Simulation summary

MACE-MPA-0 (machine-learned potential) predicts that wurtzite BeO has a volume of 7 Å³ per atom. Experiment gives it a volume of 6.90 Å³/atom (diffraction). r2SCAN+SOC gives the neutral In_Cu defect (site 2 of 4) in HfCu₈In₃ [P1] (periodic cell with 36 atoms) a density of electronic states g(E) within roughly 0.4 eV on either side of the Fermi level of 0.313 states/eV per atom. DFT-PBEsol gives PbSn₄S₅ (1 0 0) [I4] (13.7 Å thick layer) an IP of 4.1 eV. HSEsol gives ScPtIn₂ (0 0 1) [Cmcm] (11.4 Å thick layer) a density of electronic states g(E) within roughly 0.2 eV on either side of the Fermi level of 0.443 states/eV per atom. hybrid DFT (HSE06) gives La₄PdPtN₄ [Cmmm] (remark: doubtful: it includes the strain energy of another functional's geometry) a ΔH_mix relative to La₂PtN₂ (I4/mmm) and La₂PdN₂ (I4/mmm) of -1.180 meV per atom. DFT (r2SCAN) gives the Cl_O defect (next to 1 Mg and 2 Ni) in Mg₂Ni₃O₈ [C2/m] (1 out of 16) an energy of substitution of 1.3 eV. DFT-PBEsol gives the C_Zn defect in spinel ZnGa₂O₄ [Fd-3m] (1 out of 4) an energy of substitution of 5.9 eV. DFT (r2SCAN) predicts that the neutral V_Ti defect in ZnTiF₆ [P-31c] (periodic cell with 48 atoms) has a total magnetization of the cell of 4 Bohr magnetons and a largest local spin magnetic moment μ_spin of 0.837 Bohr magnetons. hybrid DFT (HSE06) predicts that the Pd_Rh defect (next to 4 Ni and 8 Rh) in Rh₃Ni₂ [I4/mmm] (1 out of 15) has a density of electronic states g(E) within roughly 0.4 eV on either side of the Fermi level of 0.927 states/eV per atom. LC-ωPBE gives Ga substituting for B in SrB2PtO6 [R-3] (1 in 8) a calculated maximum gap around the Fermi energy of 9.544 eV and a calculated energy gap between occupied and unoccupied states of 9.544 eV. optB88-vdW predicts that the neutral Nᵢ defect in Mg₄ZrNb₃N₈ [R-3m] (32-atom supercell, referenced to the pure elements) (remark: doubtful: it includes the strain energy of another functional's geometry) has a formation enthalpy of 3.2 eV. DFT (LDA) predicts that the Cd_Sn defect (site 1 of 2) in Mn₂FeSn₃ [Cmmm] (1 out of 18) has a density of electronic states g(E) within roughly 0.4 eV on either side of the Fermi level of 0.708 states/eV per atom, a spin polarization near the Fermi level of -30.34 %, a total magnetization of the cell of 38.69 Bohr magnetons and a largest local spin magnetic moment μ_spin of 2.555 Bohr magnetons. hybrid DFT (HSE06) predicts that the (110) surface of Mo3Cr4 [I4/mmm] (4.2 Å film) has a workfunction of 4.6 eV. hybrid DFT (HSE06) predicts that Y₅Bi₄S (1 1 0) [I4/m] (20.4 Å thick layer) has a density of electronic states g(E) within roughly 0.2 eV on either side of the Fermi level of 0.251 states/eV per atom. DFT (r2SCAN) predicts that the Se_Te defect in LuAgTe₂ [P-3m1] (1 out of 18) has an energy of substitution of -0.6 eV. DFT-PBEsol predicts that the (100) surface of LiInS2 [Pna21] (3.4 Å film) has a surface energy σ of 0.4 J m⁻². DFT-PBEsol gives MgAgBi (0 0 1) [P4/nmm] (20.6 Å thick layer) (remark: doubtful) a workfunction of 3.7 eV. SG4 gives Zr₂PtPdGa₂ [Amm2] a calculated electronic band gap of 0.0 eV. DFT-PBEsol gives the neutral Ga_Ag defect in Mg₆Ag₂Ga [P-3m1] (periodic cell with 36 atoms) a density of electronic states g(E) within roughly 0.4 eV on either side of the Fermi level of 0.314 states/eV per atom. DFT (r2SCAN) gives Hf₂Si [I4/mcm] a density of electronic states g(E) within roughly 0.4 eV on either side of the Fermi level of 0.410 states/eV per atom. hybrid DFT (HSE06) predicts that Zr₃SiN (1 0 0) [Cmcm] (5.1 Å thick layer) (remark: doubtful: it includes the strain energy of another functional's geometry) has a surface energy σ of 2.4 J m⁻². DFT (r2SCAN) gives Eu substituting for Ba in Ba2MgAu6Al [R-3m] (1 in 6) a density of electronic states g(E) within roughly 0.4 eV on either side of the Fermi level of 0.550 states/eV per atom, a spin polarization near the Fermi level of 30.65 %, a total magnetization of the cell of 7.092 Bohr magnetons and a largest local spin magnetic moment μ_spin of 6.571 Bohr magnetons. DFT (r2SCAN) gives Rh2O3(II)-type Fe₂O₃ (1 0 0) [Pbcn] (13.8 Å thick layer) a net spin moment of 1.9 μB per atom. hybrid DFT (HSE06) gives the (100) surface of Sr4Au2N [I4/mmm] (7.6 Å film) a calculated electronic band gap of 0.0 eV. DFT (r2SCAN) predicts that SrLaAgIn [F-43m] has a unit cell dimension a of 7.867 angstrom, a ρ_calc of 6.129 g/cm^3, an avg. NN distance rNN of 3.406 angstrom and a shortest interatomic distance of 3.406 angstrom. SevenNet-l3i5 (machine-learned potential) predicts that K₂NaIrH₆ (1 1 0) [Fm-3m] (8.5 Å thick layer) has a surface energy σ of 0.3 J m⁻². r2SCAN+D3(BJ) gives the S_Te defect (site 1 of 2) in TiTe₂ [P6₃mc] (1 out of 16) a unit cell dimension a of 3.739 angstrom, a lattice parameter c of 13.47 angstrom, a ⟨d⟩ from the doped site to its 3 NNs of 2.409 angstrom and a ΔV_atom/V_atom of -1.059 %. DFT (LDA) predicts that Y₂OS₂ (0 0 1) [P2₁/c] (10.1 Å thick layer) (remark: doubtful: it includes the strain energy of another functional's geometry) has a surface energy σ of 1.1 J m⁻². DFT-PBEsol gives Bi₂SeO₆ [Ccce] a ΘD (elastic) of 326.8 K. hybrid DFT (HSE06) gives Ag₄Cu (0 0 1) [C2/c] (4.6 Å thick layer) a calculated electronic band gap of 0.0 eV. N12 predicts that ZrTiNi₂Ge₂ (11-20) [R3m] (4.0 Å thick layer) (remark: doubtful: it includes the strain energy of another functional's geometry) has a surface energy σ of 2.1 J m⁻². hybrid DFT (HSE06) gives BaPdTe (1 0 0) [I4₁md] (9.2 Å thick layer) (remark: doubtful: it includes the strain energy of another functional's geometry) a surface energy σ of 0.7 J m⁻².